Simulation summary

According to SevenNet-l3i5 (machine-learned potential), NaCl-type cupric oxide has a polycrystalline longitudinal sound velocity of 5.627 km/s, an aggregate shear-wave velocity VS of 2.279 km/s and a Debye temperature from elastic constants of 362.6 K. Experimentally, CuO (C2/c) has a Debye temperature of 390 K (calorimetric, low-temperature heat capacity).
According to DFT (PBEsol), Nb2Fe (No. 139) has a polycrystalline longitudinal sound velocity of 5.417 km/s, an aggregate shear-wave velocity VS of 2.226 km/s and a Debye temperature from elastic constants of 302.5 K.
At the PET-OMat-S (machine-learned potential) level, SrPdP (No. 198) shows a polycrystalline longitudinal sound velocity of 4.273 km/s, an aggregate shear-wave velocity VS of 1.939 km/s and a Debye temperature from elastic constants of 230.6 K.
At the DFT (PBEsol) level, HfTaNbWC4 (Cm) shows a polycrystalline longitudinal sound velocity of 6.948 km/s, an aggregate shear-wave velocity VS of 4.154 km/s and a Debye temperature from elastic constants of 615.0 K.
According to PET-OMat-S (machine-learned potential), W3Ir (No. 223) has a polycrystalline longitudinal sound velocity of 4.733 km/s, an aggregate shear-wave velocity VS of 2.382 km/s and a Debye temperature from elastic constants of 316.8 K.
According to DFT (PBEsol), Sc2TaBC (No. 5) has a polycrystalline longitudinal sound velocity of 6.063 km/s, an aggregate shear-wave velocity VS of 3.602 km/s and a Debye temperature from elastic constants of 481.4 K.
According to PET-OMat-S (machine-learned potential), In8Al2AsPSb8 (No. 21) has a polycrystalline longitudinal sound velocity of 3.700 km/s, an aggregate shear-wave velocity VS of 2.033 km/s and a Debye temperature from elastic constants of 209.5 K.
At the DFT (PBEsol) level, MnVSb2O8 (No. 65) shows a polycrystalline longitudinal sound velocity of 7.120 km/s, an aggregate shear-wave velocity VS of 3.747 km/s and a Debye temperature from elastic constants of 559.9 K.